{"formula": "zinc blende CdSe", "case": "Sc on the Cd site, 1 in 16", "xc": "HSE06", "calculated maximum gap around the Fermi energy [eV]": 1.576, "calculated HOMO-LUMO gap [eV]": 0.000, "lab value": "undoped CdSe (sphalerite, F-43m): band gap = 1.7 eV (300 K, direct)"}
{"formula": "cubic MgO2", "case": "Re on the Mg site, 1 in 8", "xc": "r2SCAN", "remark": "doubtful: the cells may be in different spin or electronic states, so their differences needn't come from the stated change", "calculated maximum gap around the Fermi energy [eV]": 0.704, "lab value": "MgO2 (Pa-3): optical gap = 4.41 eV (nanostructure, UV-Vis absorption)"}
{"formula": "monoclinic SnH2F2", "sg": "P21, no. 4", "xc": "GW (G₀W₀@r²SCAN)", "calculated maximum gap around the Fermi energy [eV]": 5.919, "calculated HOMO-LUMO gap [eV]": 5.919}
{"formula": "Pt2SSe3", "case": "sheet", "xc": "HISS", "calculated maximum gap around the Fermi energy [eV]": 2.419, "calculated HOMO-LUMO gap [eV]": 2.419}
{"formula": "triclinic K4PdP2S8", "sg": "P-1, no. 2", "case": "O on the S site (site 4 of 4), 1 in 16", "xc": "RS-DDH", "calculated maximum gap around the Fermi energy [eV]": 3.599, "calculated HOMO-LUMO gap [eV]": 3.599}
{"formula": "monoclinic BiSb3S6", "sg": "P21/m, no. 11", "case": "As on the Sb site (site 1 of 3), 16.7% As", "xc": "HSE06", "calculated maximum gap around the Fermi energy [eV]": 1.317, "calculated HOMO-LUMO gap [eV]": 1.317}
{"formula": "rhombohedral ThCdNAs", "sg": "R-3m, no. 166", "xc": "DSH", "calculated maximum gap around the Fermi energy [eV]": 1.159, "calculated HOMO-LUMO gap [eV]": 1.159}
{"formula": "rhombohedral CsYIn2Cl6", "sg": "R3, no. 146", "xc": "HSE06", "calculated maximum gap around the Fermi energy [eV]": 4.129, "calculated HOMO-LUMO gap [eV]": 4.129}
{"formula": "monoclinic InAl3AsSb3", "sg": "Pm, no. 6", "case": "Si on the Sb site (next to 2 Al and 2 In), 1 in 12", "xc": "HSE06", "calculated maximum gap around the Fermi energy [eV]": 0.704, "calculated HOMO-LUMO gap [eV]": 0.000}
{"formula": "hexagonal Mg3BN3", "case": "In on the B site, 1 in 8", "xc": "HSE06", "calculated maximum gap around the Fermi energy [eV]": 2.371, "calculated HOMO-LUMO gap [eV]": 2.371}
{"formula": "YInSe3", "sg": "R-3", "xc": "TASK", "calculated maximum gap around the Fermi energy [eV]": 2.204, "calculated HOMO-LUMO gap [eV]": 2.204}
{"formula": "chalcopyrite MgSiP2", "sg": "I-42d", "xc": "DD-RSH-CAM", "calculated maximum gap around the Fermi energy [eV]": 2.050, "calculated HOMO-LUMO gap [eV]": 2.050, "lab value": "band gap = 2.03 eV (chalcopyrite, 298 K, pseudodirect, E perpendicular to c, photoconductivity)"}
{"formula": "orthorhombic Sr2SnO4", "sg": "Cmce, no. 64", "case": "Pb on the Sr site, 1 in 8", "xc": "M06-SX", "calculated maximum gap around the Fermi energy [eV]": 4.533, "calculated HOMO-LUMO gap [eV]": 4.533, "lab value": "undoped Sr2SnO4 (Cmce): optical gap = 4.6 eV (roughly, at an unstated temperature, by optical absorption)"}
{"formula": "In4NAs3", "sg": "P21", "case": "Sn substituting for In (site 2 of 4), 1 in 16", "xc": "LC-ωPBE", "calculated maximum gap around the Fermi energy [eV]": 3.154, "calculated HOMO-LUMO gap [eV]": 3.154, "total magnetization of the cell [Bohr magnetons]": 1, "maximum local spin moment [Bohr magnetons]": 0.168}
{"formula": "monoclinic Li4Sr3Ge2N6", "sg": "C2/m, no. 12", "xc": "vdW-DF", "calculated maximum gap around the Fermi energy [eV]": 2.407, "calculated HOMO-LUMO gap [eV]": 2.407}
{"formula": "trigonal RbMgSbBr6", "sg": "P312, no. 149", "case": "Te on the Br site, 5.56% Te", "xc": "PBEsol+D3(BJ)", "calculated maximum gap around the Fermi energy [eV]": 2.221, "calculated HOMO-LUMO gap [eV]": 0.397}
{"formula": "Fr2AgInCl6", "sg": "Fm-3m", "case": "Pb substituting for In, 1 in 4", "xc": "HSE06", "calculated maximum gap around the Fermi energy [eV]": 2.527, "total magnetization of the cell [Bohr magnetons]": 1, "maximum local spin moment [Bohr magnetons]": 0.114}
{"formula": "trigonal Ca2Al2Se5", "sg": "P-3m1, no. 164", "case": "Te on the Se site (6-fold site), 1 in 20", "xc": "DD-r²SCANH", "calculated maximum gap around the Fermi energy [eV]": 2.034, "calculated HOMO-LUMO gap [eV]": 2.034}
{"formula": "tetragonal SnSi4", "sg": "I-4m2, no. 119", "case": "As on the Si site (site 5 of 5), 1 in 40", "xc": "HSE06", "calculated maximum gap around the Fermi energy [eV]": 0.399, "calculated HOMO-LUMO gap [eV]": 0.000}
{"formula": "Cu2CdSnTe4", "sg": "I-42m", "case": "Fe substituting for Cu, 12.5% Fe", "xc": "HSE06", "remark": "doubtful", "calculated maximum gap around the Fermi energy [eV]": 0.501}
{"formula": "gamma-Ni2SiO4", "case": "P on the Si site, 1 in 8", "xc": "HSE06", "calculated maximum gap around the Fermi energy [eV]": 4.082, "calculated HOMO-LUMO gap [eV]": 0.000, "total magnetization of the cell [Bohr magnetons]": 31, "maximum local spin moment [Bohr magnetons]": 1.714}
{"formula": "monoclinic ScIn4GaN6", "sg": "Cm, no. 8", "case": "neutral Sc-on-In antisite (site 3 of 4), 36-atom cell", "xc": "HSE06", "calculated maximum gap around the Fermi energy [eV]": 1.830, "calculated HOMO-LUMO gap [eV]": 1.830}
{"formula": "tetragonal Zn4SSe3", "sg": "I-42m, no. 121", "case": "neutral Se monovacancy (site 2 of 2), 32-atom cell", "xc": "DD-r²SCANH", "calculated maximum gap around the Fermi energy [eV]": 2.786, "calculated HOMO-LUMO gap [eV]": 2.786}
{"formula": "sulvanite-type Cu3VTe4", "sg": "P-43m", "case": "Ti substituting for V, 1 in 4", "xc": "HSE06", "remark": "doubtful: the k-mesh, or the interpolation on it, may be too coarse", "calculated maximum gap around the Fermi energy [eV]": 1.293}
{"formula": "InGaZnO4", "sg": "R3m", "case": "Be substituting for Ga, 1 in 4", "xc": "PBEsol", "calculated maximum gap around the Fermi energy [eV]": 1.442, "calculated HOMO-LUMO gap [eV]": 0.000, "lab value": "undoped InGaZnO4 (R-3m): band gap = 3.27 eV (powder, optical gap)"}
{"formula": "hexagonal KLaO2", "sg": "P63/mmc, no. 194", "xc": "MS1", "calculated maximum gap around the Fermi energy [eV]": 4.270, "calculated HOMO-LUMO gap [eV]": 4.270}
{"formula": "SbSI", "sg": "C2/m", "case": "Br substituting for I, 1 in 12", "xc": "OFR2", "calculated maximum gap around the Fermi energy [eV]": 1.437, "calculated HOMO-LUMO gap [eV]": 1.437, "lab value": "undoped SbSI (paraelectric, Pnma): optical gap = 1.95 eV (300 K, optical absorption edge)"}
{"formula": "cubic Si3As4", "sg": "P-43m, no. 215", "xc": "rSCAN", "calculated maximum gap around the Fermi energy [eV]": 0.652, "calculated HOMO-LUMO gap [eV]": 0.652}
{"formula": "zircon-type HfSiO4", "case": "Au on the Si site, 1 in 6", "xc": "r2SCAN", "calculated maximum gap around the Fermi energy [eV]": 2.590, "calculated HOMO-LUMO gap [eV]": 0.469, "lab value": "undoped HfSiO4 (amorphous): band gap = 6.0 eV"}
{"formula": "orthorhombic CaMnOS", "sg": "Cmc21, no. 36", "case": "neutral H interstitial defect, 32-atom cell", "xc": "DD-r²SCANH", "remark": "not the ground state", "calculated maximum gap around the Fermi energy [eV]": 2.293, "calculated HOMO-LUMO gap [eV]": 2.293, "total magnetization of the cell [Bohr magnetons]": 39, "maximum local spin moment [Bohr magnetons]": 4.190}
{"formula": "monoclinic In3SbS6", "sg": "P21/m, no. 11", "case": "Pb on the Sb site, 1 in 4", "xc": "HSE06", "calculated maximum gap around the Fermi energy [eV]": 2.167, "calculated HOMO-LUMO gap [eV]": 0.000}
{"formula": "orthorhombic ScNiNO", "sg": "Pmmm, no. 47", "xc": "r2SCAN", "calculated maximum gap around the Fermi energy [eV]": 0.673, "calculated HOMO-LUMO gap [eV]": 0.673}